Calculated properties

Compound & Space group & System & Theory & Result & measured \\
\hline
CdIn2S2Se2 & C2 & Pb atom occupying an In lattice site (site 1 of 2), 1 in 10 & hybrid DFT (HSE06) & calculated width of the largest electronic gap close to E_F 0.685 eV; calculated energy gap between occupied and unoccupied states 0.589 eV; total magnetic moment per cell 1 μB; maximum spin magnetic moment on a single atom 0.180 μB & undoped CdIn2S2Se2 (phase not stated): band gap = 1.95 eV (298 K) \\
Ga4Al4P7As & P1 & neutral Al antisite on the Ga site (site 2 of 4), 32-atom cell & DFT-LDA & calculated width of the largest electronic gap close to E_F 1.376 eV; calculated energy gap between occupied and unoccupied states 1.376 eV & - \\
GaAl2PAs2 & P3m1 & Sb substituting for P (next to 1 Al and 3 Ga), 1 in 8 & HISS+SOC & calculated width of the largest electronic gap close to E_F 1.928 eV; calculated energy gap between occupied and unoccupied states 1.928 eV & - \\
cadmium diarsenide (CdAs2) & I4122 & Pd atom occupying a Cd lattice site, 1 in 16 & DD-RSH-CAM & calculated width of the largest electronic gap close to E_F 0.567 eV; calculated energy gap between occupied and unoccupied states 0.567 eV & undoped CdAs2 (I4122): band gap = 1.0 eV (approximate value, crystalline) \\
BaTiO3 & C2221 & - & LDA+U & calculated width of the largest electronic gap close to E_F 2.246 eV; calculated energy gap between occupied and unoccupied states 2.246 eV & BaTiO3 (P4mm): band gap = 3.2 eV (undoped) \\
Ga3Al3P5As & P2 & Sn atom occupying an Al lattice site (next to 1 As and 3 P), 1 in 6 & r²SCAN+rVV10 & calculated width of the largest electronic gap close to E_F 1.629 eV; calculated energy gap between occupied and unoccupied states 0.000 eV & - \\
Hf4ZrS6Se4 & P3m1 & - & DFT-LDA & calculated width of the largest electronic gap close to E_F 0.506 eV; calculated energy gap between occupied and unoccupied states 0.506 eV & - \\
CaOBr & C2/m & neutral Ca vacancy, 24-atom cell & HSE06+D3(BJ) & calculated width of the largest electronic gap close to E_F 3.287 eV; calculated energy gap between occupied and unoccupied states 0.274 eV; total magnetic moment per cell 2 μB; maximum spin magnetic moment on a single atom 0.350 μB & - \\
K2SiP2 & Ibam & Cs substituting for K, 1 in 12 & hybrid DFT (HSE06) & calculated width of the largest electronic gap close to E_F 1.968 eV; calculated energy gap between occupied and unoccupied states 1.968 eV & - \\
Mg2CdO3 & Cc & neutral H interstitial, 36-atom cell & DFT (PBEsol) & calculated width of the largest electronic gap close to E_F 1.537 eV; calculated energy gap between occupied and unoccupied states 0.000 eV & - \\
BaMg2S3 & Immm & Se atom occupying a S lattice site (6-fold site), 1 in 27 & MN15 & calculated width of the largest electronic gap close to E_F 4.154 eV; calculated energy gap between occupied and unoccupied states 4.154 eV & - \\
4H-tin disulfide & - & Se atom occupying a Sn lattice site, 12.5% Se & DD-RSH-CAM & calculated width of the largest electronic gap close to E_F 2.099 eV; calculated energy gap between occupied and unoccupied states 2.099 eV & undoped SnS2 (4-layer polytype, P63mc): band gap = 2.22 eV (optical absorption) \\